Calculated properties

HfW3O8 [P2/m] by PBEsol -> formation energy -2.26 eV per atom
Bi₃AlSc₂ [P6̄m2], on the lattice of Sc2AlSb3 by PBEsol -> mean distance to the nearest neighbour 2.881 Å, mean distance from the Bi site to its 6 nearest neighbours 2.899 Å
Sc2CS [P3m1], -1.5% biaxial strain in the (0001) plane by PBE -> energy relative to the unstrained cell 3.191 meV/atom, mean in-plane stress, positive in tension -1.622 GPa
Sc3AlO6 [R3] by PBEsol -> volume 10.7 Å³ per atom
Pb4Te3Se [Pm-3m] by PBE -> volume 34.1 Å³ per atom
Ti₂PbSrO₆ [Pmm2], +3.6% uniaxial strain along [010] by SevenNet-l3i5 (machine-learned potential) -> volume 12.9 Å³ per atom
NiPt₃Ge₂Si₂ [Pm] by PET-OMat-S (machine-learned potential) -> bulk modulus 149 GPa
wurtzite CdS [P63mc], +1.6% biaxial strain in the (0001) plane by PBE (remark: doubtful) -> static dielectric constant 10.4; vs experiment: unstrained CdS (P63mc): static permittivity = 9.53 (single crystal, SAW substrate)
GeTe, 2D slab, +1.5% biaxial strain in its plane by HSE06@PBE -> calculated band gap 1.09 eV
HfPt₂Si [P2₁/m] by PBEsol -> mean distance from the Hf site to its 8 nearest neighbours 2.833 Å
Sc2Ta2Al3 [P6/mmm], +1% biaxial strain in the (0001) plane by PBE -> density of states within about 0.2 eV of the Fermi level 0.581 states/eV per atom
monoclinic Nb6C5 [C2/m], +2.4% biaxial strain in the (001) plane by PBEsol -> calculated band gap 0.00 eV; vs experiment: unstrained Nb6C5 (phase not stated): band gap = 0 eV (a metal, no gap)
In5NP3As [P1], P1 order by PBEsol -> calculated band gap 0.00 eV
Cd₃ZnBe₂S₆ [P1] by SevenNet-0+D3(BJ) (machine-learned potential) -> volume 19.9 Å³ per atom
wurtzite SiC, at 10 GPa by MEAM (force field) -> volume 9.9 Å³ per atom; vs experiment: SiC (P63mc) at ambient pressure: volume = 10.34 Å³/atom (diffraction)
Sn₂Ge₃ [Cm], +2.25% biaxial strain in the (001) plane, other dimensions held by r²SCAN -> mean distance to the nearest neighbour 2.569 Å, shortest distance from Ge to its first shell of neighbours 2.490 Å, longest distance from Ge to its first shell of neighbours 2.743 Å
NaCdP [P63mc] by LDA -> bulk modulus 36 GPa
D023 Al₃Hf, +2.25% biaxial strain in the (100) plane by PBE -> density of states within about 0.2 eV of the Fermi level 0.284 states/eV per atom, energy relative to the unstrained cell 11.60 meV/atom, mean in-plane stress, positive in tension 4.621 GPa
Al₃PAs₂ [P3m1], +1.5% shear strain between [11-20] and [0001] by PBE (remark: doubtful) -> electron effective mass 0.33 electron masses
SrTiO3 [P4mm] by PBE+U -> energy relative to the R3m structure 0.00 meV/atom
rutile-type ZrO₂ [P4₂/mnm] by GW (G0W0 from PBE) -> calculated smallest direct gap 5.204 eV; vs experiment: ZrO2 (monoclinic, P21/c): smallest direct gap = 5.3 eV (electron energy loss spectroscopy)
Al₄CuPd [P4/mmm] by PET-OMat-S (machine-learned potential) (remark: without LO-TO splitting) -> highest zone-center phonon 335 cm⁻¹
NbTiPb₂O₆ [P4/mmm] by LDA (remark: doubtful: it includes the strain energy of another functional's geometry) -> formation energy -2.55 eV per atom
Ru₄HfCaGe₄ [C2/m], +2.4% shear strain between [001] and [010] by MACE-MPA-0 (machine-learned potential) -> energy relative to the unstrained cell 2.691 meV/atom, shear stress 2.026 GPa
rhombohedral Al₄C₃, -1.2% uniaxial strain along [1-100] by MACE-MPA-0 (machine-learned potential) -> energy relative to the unstrained cell 1.146 meV/atom, uniaxial stress, positive in tension -2.675 GPa
ZnAg [Pm3̄m], on the lattice of MnZn by PBE -> density of states within about 0.2 eV of the Fermi level 0.227 states/eV per atom, mean Fermi velocity 14.60 10⁵ m/s, shear modulus (Hill average) 41.50 GPa, Young's modulus (Hill average) 115.9 GPa, elastic constant C11 199.5 GPa, elastic constant C12 180.4 GPa
PbPd₂Y₂ [P4/mbm] by PET-OMat-S (machine-learned potential) -> volume 22.9 Å³ per atom; vs experiment: volume = 21.95 Å³/atom (diffraction)
V₂NiAg₂F₁₄ [C2/m] by PBE+U -> lattice constant a 8.798 Å, lattice constant b 6.474 Å, lattice constant c 9.039 Å, β of the conventional cell 90.90 °
RuNi₃ [R3̄m] by LDA -> density of states within about 0.2 eV of the Fermi level 1.759 states/eV per atom, mean Fermi velocity 2.303 10⁵ m/s, spin polarisation near the Fermi level -31.76 %, largest spin moment on one atom 0.467 μB
Pt₄MoTi [F4̄3m] by LAK (remark: doubtful: it includes the strain energy of another functional's geometry) -> formation energy -0.16 eV per atom
InAl₂YN₄ [I4̄m2] by PBEsol -> hole mass (harmonic mean over directions) 0.356 m_e
MnCoPd3Ni3 [P-4m2], -0.5% biaxial strain in the (001) plane by PBEsol -> lattice constant a 3.636 Å, lattice constant c 7.468 Å, density 10.25 g/cm³, mean distance to the nearest neighbour 2.571 Å, shortest distance from Ni to its first shell of neighbours 2.571 Å, longest distance from Ni to its first shell of neighbours 2.622 Å